DFT results

In experiments on unstrained BeSe (F-43m), the band gap is 4.2 eV. Calculations on BeSe (P-3m1) (on the lattice of BeS) with LDA yield a calculated band-gap energy of 2.17 eV.
Calculations on the lithium barium strontium antimonide Li2BaSrSb2 (No. 164) (same cell size and shape as Li2BaCaSb2) with MS0 yield a calculated band-gap energy of 0.65 eV.
With HSE06, we obtain for the lanthanum scandium tantalum oxide LaScTa2O8 (No. 5) ((100) biaxial strain, ε = -1%) a calculated band-gap energy of 5.35 eV.
With PBEsol+DMFT, we obtain for HfNi2Si2 (I4/mmm) (at 5 GPa) a calculated band-gap energy of 0.00 eV.
With DD-RSH-CAM, we obtain for LiBa2AgBr6 (R3) a calculated band-gap energy of 5.87 eV.
With HSE06, we obtain for CaZn5P4 (P-3m1) (remark: doubtful) a calculated band-gap energy of 0.38 eV.
Measurements on In0.5Ga0.5N (alloy, wurtzite, P63mc) find a band gap of 1.75 eV (film, 295 K, optical absorption). With PBE0-1/3, we obtain for the indium gallium nitride InGaN2 (No. 160) (under 8 GPa) a calculated band-gap energy of 2.76 eV.
Calculations on Ti5Pd intermetallic (No. 123) with BEEF-vdW yield a calculated band-gap energy of 0.00 eV.
Calculations on Ag2CdS2Se2Si (No. 42) with HSE06 yield a calculated band-gap energy of 1.56 eV.
Calculations on Ga6N5As (P31m) with HSE06 yield a calculated band-gap energy of 2.18 eV.
Calculations on Hf3Nb5Ru4 intermetallic (No. 139) (uniaxially strained by +2% along [001], zero transverse strain) with r2SCAN+D3(BJ)-ATM+SOC yield a calculated band-gap energy of 0.00 eV.
Experimentally, Cd0.25Zn0.75S (alloy, P63mc) has a band gap of 3.2 eV (film, optical absorption). With mBJ, we obtain for the cadmium zinc sulfide CdZn3S4 (No. 160) (under 3 GPa) a calculated band-gap energy of 3.15 eV.
Measurements on MgO3Si (enstatite, Pbca) find a band gap of 8.8 eV (300 K, normal-incidence specular reflectance). Calculations on MgO3Si (No. 72) with evGW@r2SCAN yield a calculated band-gap energy of 8.13 eV.
Calculations on WNb5 intermetallic (No. 12) with HSE06 yield a calculated band-gap energy of 0.00 eV.
Calculations on the zirconium carbide Zr3C (No. 167) with HSE06 yield a calculated band-gap energy of 0.00 eV.
Experimentally, Sr2V2O7 (P-1) has a band gap of 2.97 eV (powder, UV-visible absorption edge). With revM06, we obtain for the strontium vanadium oxide Sr2V2O7 (No. 12) a calculated band-gap energy of 7.05 eV.
Calculations on CN6O (No. 62) (under 4 GPa) with B3LYP yield a calculated band-gap energy of 4.98 eV.
Measurements on MgWO4 (wolframite, P2/c) find a band gap of 4.06 eV (direct, optical absorption). With GW (G0W0 from HSE06), we obtain for the magnesium tungsten oxide MgWO4 (No. 15) a calculated band-gap energy of 6.32 eV.
With r2SCAN, we obtain for TiCu2Ni2 intermetallic (No. 139) a calculated band-gap energy of 0.00 eV.
With HSE06, we obtain for AlAsBi4Ga4 (No. 160) (same cell size and shape as Ga4AlAsSb4) a calculated band-gap energy of 0.00 eV.
Calculations on Nb8Ag3Pd intermetallic (No. 12) with PBEsol yield a calculated band-gap energy of 0.00 eV.
Calculations on the strontium hafnium zirconium phosphide Sr2HfZrP4 (No. 10) with r2SCAN yield a calculated band-gap energy of 0.00 eV.
Calculations on PbCdSn2Sb4 (I-4) with r2SCAN-L yield a calculated band-gap energy of 0.00 eV.
In the lab, unstrained CeO2 (fluorite, Fm-3m) shows a band gap of 3.2 eV (single crystal, UV-visible absorption). Calculations on ceria (CeO2) (under biaxial strain of -4.5% in the (110) plane, other dimensions fixed) with r2SCAN0+SOC yield a calculated band-gap energy of 4.86 eV.
Experimentally, unstrained ZrS3 (monoclinic, P21/m) has an optical gap of 2.17 eV (single crystal, optical transmission). Calculations on the zirconium sulfide ZrS3 (No. 11) (+1.5% [100] uniaxial strain) with rev-vdW-DF2 yield a calculated band-gap energy of 1.06 eV.
Calculations on CdSn3Se4 (P4/mmm) (+3% shear strain between [100] and [001]) with LDA yield a calculated band-gap energy of 0.00 eV.
With mBEEF, we obtain for the rubidium indium bismuth iodide Rb2InBiI6 (No. 146) (under 1 GPa) a calculated band-gap energy of 0.99 eV.
With HSE06, we obtain for the lanthanum lead oxide LaPbO (No. 129) a calculated band-gap energy of 0.00 eV.
With HSE06, we obtain for AlSi2 (No. 123) (same cell size and shape as Ga2Al) a calculated band-gap energy of 0.00 eV.
In experiments on LaIrGe (tI12 (LaPtSi), I41md), the band gap is 0 eV (a metal, no gap). Calculations on the lanthanum iridium germanide LaIrGe (No. 129) with BEEF-vdW yield a calculated band-gap energy of 0.00 eV.
Calculations on the hafnium titanium sulfide HfTi4S10 (No. 12) ((001) biaxial strain, ε = -1.6%) with LDA yield a calculated band-gap energy of 0.00 eV.
With DD-r2SCANH, we obtain for B2GaN2P (No. 119) ((110) biaxial strain, ε = -0.5%) a calculated band-gap energy of 2.01 eV.